Computed values

We ran SevenNet-0 (machine-learned potential) on tetragonal Ag4 La3 O4 S4 Sb1 (I4mm, #107) (remark: without LO-TO splitting) and found that its highest-frequency Γ mode without LO–TO splitting is 476 cm-1.
We ran MACE-MPA-0 (machine-learned potential) on Cr2Ni2AgAu3 (Fmmm) (remark: without LO-TO splitting) and found that its highest-frequency Γ mode without LO–TO splitting is 232 cm-1.
We ran PET-MAD-S 1.6 (machine-learned potential) on tetragonal Br4 Ge1 Rb2 (I4/mmm, #139) (remark: without LO-TO splitting) and found that its highest-frequency Γ mode without LO–TO splitting is 125 cm-1.
We ran PET-OMat-S (machine-learned potential) on cubic Pd1 Te1 (Fm-3m, #225) (+1% isotropic strain within the (001) plane) (remark: without LO-TO splitting) and found that its highest-frequency Γ mode without LO–TO splitting is 134 cm-1.
We ran MACE-MPA-0 (machine-learned potential) on cubic Ir1 O6 Sr3 (Fm-3m, #225) (remark: without LO-TO splitting) and found that its highest-frequency Γ mode without LO–TO splitting is 781 cm-1.
We ran MACE-MPA-0 (machine-learned potential) on tetragonal Gd2 Hf1 N2 S2 (I4/mmm, #139) (remark: without LO-TO splitting) and found that its highest-frequency Γ mode without LO–TO splitting is 675 cm-1.
We ran r²SCAN on RbKNaSb (P63mc) (remark: without LO-TO splitting) and found that its highest-frequency Γ mode without LO–TO splitting is 146 cm-1.
When tetragonal Cr1 Pt3 Si4 Y2 (P-4m2, #115) is calculated with SevenNet-l3i5 (machine-learned potential) (remark: without LO-TO splitting), the highest-frequency Γ mode without LO–TO splitting is 357 cm-1.
When monoclinic Ag1 In1 Se1 Te1 (P2/m, #10) is calculated with PET-MAD-S 1.6 (machine-learned potential) (remark: without LO-TO splitting), the highest-frequency Γ mode without LO–TO splitting is 175 cm-1.
When orthorhombic Al2 In1 Sb3 (Imm2, #44) (under +1.5% shear between [010] and [100]) is calculated with GGA-PBEsol (remark: without LO-TO splitting), the highest-frequency Γ mode without LO–TO splitting is 307 cm-1.
When orthorhombic Cu1 Ni1 Pd1 Sb1 (Pmmm, #47) is calculated with N12 (remark: without LO-TO splitting), the highest-frequency Γ mode without LO–TO splitting is 217 cm-1.
When hexagonal Ru1 Sn8 (P-62m, #189) is calculated with GGA-PBEsol (remark: without LO-TO splitting), the highest-frequency Γ mode without LO–TO splitting is 189 cm-1.
We ran PET-OMAD-S (machine-learned potential) on Au3Ag7 (C2/m) (remark: without LO-TO splitting) and found that its highest-frequency Γ mode without LO–TO splitting is 167 cm-1.
We ran PET-MAD-S 1.6 (machine-learned potential) on rhombohedral As1 Ca1 In1 S1 (R3m, #160) (remark: without LO-TO splitting) and found that its highest-frequency Γ mode without LO–TO splitting is 286 cm-1.
When cubic Au1 Cu1 Sb1 (F-43m, #216) is calculated with PET-OMat-S (machine-learned potential) (remark: without LO-TO splitting), the highest-frequency Γ mode without LO–TO splitting is 138 cm-1.
Experimentally, In0.8Ga0.2As (alloy, F-43m) has a highest zone-centre phonon of 250 cm⁻¹ (far-infrared reflectivity). We ran PET-OMat-S (machine-learned potential) on In4GaAs5 (I-4) (remark: without LO-TO splitting) and found that its highest-frequency Γ mode without LO–TO splitting is 225 cm-1.
We ran PET-OMat-S (machine-learned potential) on tetragonal Bi2 Cs2 Lu2 S1 (I4/mmm, #139) (remark: without LO-TO splitting) and found that its highest-frequency Γ mode without LO–TO splitting is 312 cm-1.
When tetragonal Fe3 Mn2 Pd2 (I4mm, #107) is calculated with PET-OMat-S (machine-learned potential) (remark: without LO-TO splitting), the highest-frequency Γ mode without LO–TO splitting is 269 cm-1.
We ran MACE-MPA-0 (machine-learned potential) on monoclinic Fe1 Ir1 Nb4 Ta2 (Pm, #6) (remark: without LO-TO splitting) and found that its highest-frequency Γ mode without LO–TO splitting is 224 cm-1.
We ran PET-OMat-S (machine-learned potential) on Ni2Cu2InSn (P-6m2) (remark: without LO-TO splitting) and found that its highest-frequency Γ mode without LO–TO splitting is 219 cm-1.
We ran Stillinger-Weber (force field) on HgZnSeTe (R3m) (remark: without LO-TO splitting) and found that its highest-frequency Γ mode without LO–TO splitting is 291 cm-1.
We ran GFN1-xTB (tight binding) on a 2D form of Mo1 S3 Se1 W1 (uniaxially strained in-plane by -2%, normal to a shortest lattice vector) (remark: without LO-TO splitting) and found that its highest-frequency Γ mode without LO–TO splitting is 423 cm-1.
We ran PET-OMat-S (machine-learned potential) on rhombohedral Co1 F6 Sr1 (R-3m, #166) (remark: without LO-TO splitting) and found that its highest-frequency Γ mode without LO–TO splitting is 582 cm-1.
We ran PET-MAD-S 1.6 (machine-learned potential) on monoclinic Ga4 Hg2 In1 (C2/m, #12) (remark: without LO-TO splitting) and found that its highest-frequency Γ mode without LO–TO splitting is 201 cm-1.